Computed values

HLE17 predicts that Rb2Be8As5P [P2/m] has a mean electron effective mass of 0.36 m_e.

HSE06 gives a neutral Se-on-Li antisite (site 1 of 2) in Li2TlAlSe4 [I-4] (40-atom cell) (remark: doubtful) a calculated widest gap near the Fermi level of 0.852 eV.

HSE06 gives Hf substituting for Nb (HfNb) in tetragonal TiNb₂Mo₃ [P4/mmm] (site fraction 1/8) a density of states within about 0.4 eV of the Fermi level of 0.966 states/eV per atom.

MACE-MPA-0 (machine-learned potential) predicts that Co2PtCu4 [P1] has a formation energy of 0.0 eV/atom.

r2SCAN gives V3Se4 [P63/m] a formation energy of -0.8 eV/atom.

HSE12s gives Si substituting for Ga (2-fold site) in FeGa5 [I4/mcm] (1 in 20) a density of states within about 0.4 eV of the Fermi level of 0.297 states/eV per atom, a spin polarisation near the Fermi level of -20.93 % and a largest spin moment on one atom of 3.026 μB.

PBEsol gives MgHgZn6S4Se4 [Fmm2] a formation energy of -0.7 eV/atom.

In the lab, undoped Sr2TiO4 (Ruddlesden-Popper n=1 layered perovskite, tetragonal, I4/mmm) shows a band gap of 3.33 eV (powder, UV-Vis diffuse reflectance). HSE12s gives Pb substituting for Ti (PbTi) in layered perovskite Sr₂TiO₄ (site fraction 1/5) a calculated widest gap near the Fermi level of 4.358 eV and a calculated gap between filled and empty levels of 4.358 eV.

r2SCAN+D3(BJ) gives the neutral Sc vacancy (VSc) (8-fold site) in hexagonal Sc₅Ir₃ [P6₃/mcm] (32-atom supercell) a density of states within about 0.4 eV of the Fermi level of 0.680 states/eV per atom.

r2SCAN-L gives hexagonal AuCu₅ [P6̄2m] a density of states within about 0.2 eV of the Fermi level of 0.311 states/eV per atom.

HSE12s+SOC gives a (100)-oriented slab of ZrMo₄ (thickness ≈ 7 Å, indexed as {210} in the underlying cubic cell, Cr substituted for the outermost Mo) a calculated band gap of 0.0 eV.

PBEsol predicts that the (010) face of trigonal Ca₂NiC₂ [P3̄m1] (6.6 Å thick) has a work function of 3.1 eV.

In experiments on Fe0.2Co0.8 (alloy), the saturation moment per atom is 1.95 μB. r2SCAN gives trigonal FeCo₄ [P3̄m1] a net magnetic moment of 2.0 μB/atom.

r2SCAN predicts that the (101) surface of Pd2Cu [I4/mmm] (13.2 Å film) has a work function of 4.8 eV.

r2SCAN predicts that Lu substituting for Sc (LuSc) (next to 8 Co) in tetragonal Sc₄RuCo₃ [P4/mmm] (site fraction 1/16) has a substitution energy of 0.3 eV.

r2SCAN predicts that Zn substituting for Pt (ZnPt) in hexagonal Mg₄IrPtAl₂ [P6̄m2] (site fraction 1/4) has a lattice constant a of 4.338 Å, a lattice constant c of 8.683 Å, a mean distance from the doped site to its 11 nearest neighbours of 2.841 Å and a change in volume per atom of 0.761 %.

HISS gives a two-dimensional structure of monoclinic NbSn₂S₄Se₂ [C2/m] (number of layers: 2) a calculated band gap of 0.0 eV.

MVS predicts that the (100) face of tetragonal RuPtNi₂ [I4̄m2] (7.3 Å thick) has a density of states within about 0.2 eV of the Fermi level of 1.707 states/eV per atom.

HSE06 gives Cd substituting for In (CdIn) in trigonal InAl₅PAs₅ [P3m1] (site fraction 1/4) a calculated widest gap near the Fermi level of 1.419 eV and a calculated gap between filled and empty levels of 0.000 eV.

LDA predicts that N substituting for As (NAs) in SC16 GaAs (site fraction 1/16) has a calculated gap between filled and empty levels of 0.000 eV.

vdW-DF-C09 gives the (112̄0) face of rhombohedral PtAgCu₅Al [R3m] (4.2 Å thick) a work function of 4.6 eV.

HSE06 predicts that the (010) face of monoclinic MgHg₂Te₃ [Cc] (13.7 Å thick) has a calculated band gap of 1.5 eV.

PBEsol predicts that monoclinic CoCuCr₂O₈ [C2/m] has a formation energy of -1.5 eV/atom.

r2SCAN+D3(BJ)-ATM predicts that As substituting for S (AsS) (site 4 of 7) in monoclinic ordered InSe₀.₁₂₅S₀.₈₇₅ [Pm] (site fraction 1/14) has a substitution energy of 2.1 eV.

HSE06 predicts that monoclinic TiVO₄ [C2/m] has a volume of 12 Å³/atom.

SCAN+rVV10 predicts that a two-dimensional structure of monoclinic ordered In₀.₂₅Ga₀.₇₅Te₀.₂₅Se₀.₇₅ [Cm] (number of layers: 1) has a calculated smallest direct gap of 1.347 eV.

r2SCAN+SOC predicts that Pb substituting for Ge (PbGe) in orthorhombic LaPd₂GeSb [Cmme] (site fraction 1/6) has a density of states within about 0.4 eV of the Fermi level of 0.423 states/eV per atom.

r2SCAN predicts that the (10-10) surface of La2Cu3Si [P63/mmc] (9.5 Å film) has a mean distance to the nearest neighbour of 2.651 Å, a distance between the film's outermost nuclei of 8.280 Å and a shortest distance between two atoms of 2.449 Å.

r2SCAN predicts that a two-dimensional structure of rhombohedral Ag₂MoBr₆ [R3̄] (number of layers: 1) has a density of states within about 0.2 eV of the Fermi level of 0.689 states/eV per atom, a spin polarisation near the Fermi level of 93.39 % and a largest spin moment on one atom of 1.974 μB.

HSE06 predicts that the (112̄0) face of rhombohedral PtPdAgB [R3m] (9.2 Å thick) (remark: doubtful: it includes the strain energy of another functional's geometry) has a surface energy of 1.4 J/m2.

PBEsol+DMFT gives the neutral S vacancy (VS) in cubic NiCr₂S₄ [Fd3̄m] (28-atom supercell) a largest lasting moment of a d shell in the paramagnet of 2.848 μB and a largest instantaneous moment of a d shell of 3.165 μB.

optB88-vdW gives a two-dimensional structure of monoclinic InRhF₆ [C2/m] (number of layers: 3) an ionization energy of 7.6 eV.